Measurements on Sr2Ge (Pnma) find a volume of 33.67 Å³/atom (diffraction). When orthorhombic distrontium germanide is calculated with r2SCAN+rVV10, the volume is 33 Å³ per atom.